Calculated properties

tungsten vanadium nitride W<sub>3</sub>VN<sub>4</sub> (Pm, monoclinic) by PET-MAD-S 1.6 (machine-learned potential) (remark: without LO-TO splitting) → highest Γ-point phonon frequency 732 cm^-1
GaB<sub>2</sub>P<sub>3</sub> (Imm2, orthorhombic) by GGA-PBEsol (remark: without LO-TO splitting) → highest Γ-point phonon frequency 740 cm^-1
ordered MgSe<sub>0.5</sub>Te<sub>0.5</sub> (P3m1, trigonal), +6.75% shear strain between [0001] and [1-100] by r²SCAN (remark: without LO-TO splitting) → highest Γ-point phonon frequency 296 cm^-1
BeSe (beryllium selenide) (P4/nmm, tetragonal), +1% uniaxial strain along [100] by GFN1-xTB (tight binding) (remark: without LO-TO splitting) → highest Γ-point phonon frequency 501 cm^-1 [observed: BeSe (F-43m): highest zone-centre phonon 501 cm⁻¹ (film, Raman scattering)]
mercury zinc selenide Hg<sub>3</sub>Zn<sub>4</sub>Se<sub>7</sub> (R3, rhombohedral), on the lattice of Cd3Zn4Se7 by r²SCAN (remark: without LO-TO splitting) → highest Γ-point phonon frequency 215 cm^-1
ordered Cd<sub>0.25</sub>Hg<sub>0.75</sub>Te (Amm2, orthorhombic), +3.6% shear strain between [001] and [100] by r²SCAN (remark: without LO-TO splitting) → highest Γ-point phonon frequency 142 cm^-1
ordered SnZnSe<sub>1.5</sub>Te<sub>0.5</sub> (Cm, monoclinic) by r²SCAN (remark: without LO-TO splitting) → highest Γ-point phonon frequency 213 cm^-1
Si2CGe (Fmm2), -0.8% uniaxial strain along [001] by GGA-PBEsol (remark: without LO-TO splitting) → highest Γ-point phonon frequency 686 cm^-1
ordered Mg<sub>0.5</sub>Zn<sub>0.5</sub>I (P6<sub>3</sub>/mmc, hexagonal) by r²SCAN (remark: without LO-TO splitting) → highest Γ-point phonon frequency 291 cm^-1
hafnium platinum sulfide HfPtS<sub>2</sub> (R-3m, rhombohedral) by PET-OMat-S (machine-learned potential) (remark: without LO-TO splitting) → highest Γ-point phonon frequency 438 cm^-1
KLiSe (P4/nmm) by GGA-PBEsol (remark: without LO-TO splitting) → highest Γ-point phonon frequency 370 cm^-1
BaBe2As2 (I4/mmm) by GGA-PBEsol (remark: without LO-TO splitting) → highest Γ-point phonon frequency 510 cm^-1
copper tin antimonide CuSnSb<sub>2</sub> (Cmmm, orthorhombic) by HISS (remark: without LO-TO splitting) → highest Γ-point phonon frequency 195 cm^-1
In<sub>2</sub>BSb<sub>3</sub> (P3m1, trigonal) by r²SCAN (remark: without LO-TO splitting) → highest Γ-point phonon frequency 543 cm^-1
HfIrCu (Cmcm), +1.6% biaxial strain in the (010) plane, other dimensions held by HSE (remark: without LO-TO splitting) → highest Γ-point phonon frequency 212 cm^-1
GaAl3As3Sb (P3m1) by GGA-PBEsol (remark: without LO-TO splitting) → highest Γ-point phonon frequency 370 cm^-1